Calculated properties

Calculations on rock-salt NaH(110) surface (10.2 Å thick film) with DFT (r2SCAN) yield an ionisation energy of 4.35 eV. Calculations on SiGe5C6(10-10) surface in P31m (9.5 Å thick film) with rVV10 yield an ionisation energy of 4.65 eV. With HSE06@PBE, we obtain for rock-salt RbH(110) surface in Fm-3m (12.6 Å thick film) an ionisation energy of 3.89 eV. With DFT-PBE, we obtain for HfZrSe4(010) surface in P2_1/m (5.9 Å thick film) an ionisation energy of 5.01 eV. Calculations on a 2D form of Sn2S3Se in Cm (2-layer slab) with PBE0@PBE (remark: doubtful) yield an ionisation energy of 7.01 eV. Calculations on the (010) surface of Al2InGa3Sb6 in Cm (6.6 Å film) with HSE03 yield an ionisation energy of 4.98 eV. With hybrid DFT (HSE06), we obtain for a 2D form of rhombohedral Sb2Se3 (3-layer slab) an ionisation energy of 5.41 eV. Experiment gives Sb2Se3 (orthorhombic, Pbnm setting, Pnma) an ionisation energy of 5.13 eV ((100) face, XPS valence band edge and secondary electron cut-off). With DFT-PBEsol, we obtain for CoAlO3(11-20) surface in R-3 (4.8 Å thick film) an ionisation energy of 5.95 eV.